Simulation summary

When KTP-type thallium titanyl phosphate is calculated with BLYP, the optical dielectric constant is 4.31.
We ran revPBE+D3 on BaNd2ZnO5 in I4/mcm and found that its optical dielectric constant is 4.79.
Experiment gives LiF (Fm-3m) an electronic permittivity of 1.9 (cubic). We ran HSE06+D3 on lithium fluoride (LiF) in Fm-3m and found that its optical dielectric constant is 1.98.
Experiment gives CoTiO3 (R-3) an electronic permittivity of 5.18 (ilmenite, single crystal, in the basal plane, 300 K, far-infrared reflectivity fit). When cobalt(II) titanate (CoTiO3) in R-3 is calculated with B3LYP, the optical dielectric constant is 5.29.
Experimentally, Bi4Ge3O12 (I-43d) has an electronic permittivity of 4.33 (at room temperature, by infrared reflectivity, on a single crystal). When BGO (bismuth germanate) is calculated with PBE+D3, the optical dielectric constant is 4.65.
In experiments on Sc2O3 (Ia-3), the electronic permittivity is 4 (from n squared). We ran HSE06 on bixbyite scandia and found that its optical dielectric constant is 3.91.
We ran PBE0 on tetragonal spinel lithium zinc niobate and found that its optical dielectric constant is 3.89.
When SnTe (Fm-3m) is measured, the electronic permittivity is 45. We ran HSE06 on rock-salt tin(II) telluride in Fm-3m (on the r2SCAN structure) (remark: on the structure from r²SCAN) and found that its optical dielectric constant is 42.6.